First-principles data

compound; symmetry; case; theory; computed band gap Eg [eV]; observed
Sc₂GaN₃; #164; -; GW (G0W0@PBE); 1.78; -
fcc aluminum; -; -; RPBE; 0.00; band gap = 0 eV (a metal, no gap)
NaTlO₂; #166; -; PBE0@PBE; 2.43; -
wurtzite ZnO; P63mc; -; DFT-LDA; 0.81; band gap = 3.37 eV (powder, 10 K, photoluminescence)
half-Heusler titanium nickel tin; #216; P = 5 GPa; r²SCAN; 0.54; -
strontium nitride bromide (Sr₂NBr); #166; -; HSE06@PBE; 3.05; -
calcite-type cadmium carbonate; -; -; PBE0@PBE; 5.47; -
AlSb; F-43m; -1.5% uniaxial strain along [110]; GW (G0W0@PBE); 1.57; unstrained AlSb (zincblende, F-43m): band gap = 1.6 eV (0 K)
zinc-blende indium antimonide; -; P = 4 GPa; PBEsol0; 1.27; InSb (F-43m) at ambient pressure: band gap = 0.16 eV
K2NaInF6; Fm-3m; -; DFT-LDA; 5.20; -
HfPtSi; F-43m; +0.75% biaxial strain in the (111) plane; PBE0@PBE; 2.10; -
Cu₃AgI₄; #215; -; HSE; 2.58; -
TaCo₂Al; #123; -; GGA-PBE; 0.00; -
osbornite (titanium nitride); -; -2% [111] uniaxial strain; RPBE; 0.00; unstrained TiN (rock-salt (B1), Fm-3m): band gap = 0 eV (a metal, no gap)
HP3-silicon disulfide; -; biaxially strained by -1.5% in the (001) plane; GW (G0W0@PBE); 4.16; -
zinc-blende boron phosphide; #216; -; HSE06@PBE; 1.96; band gap = 2.1 eV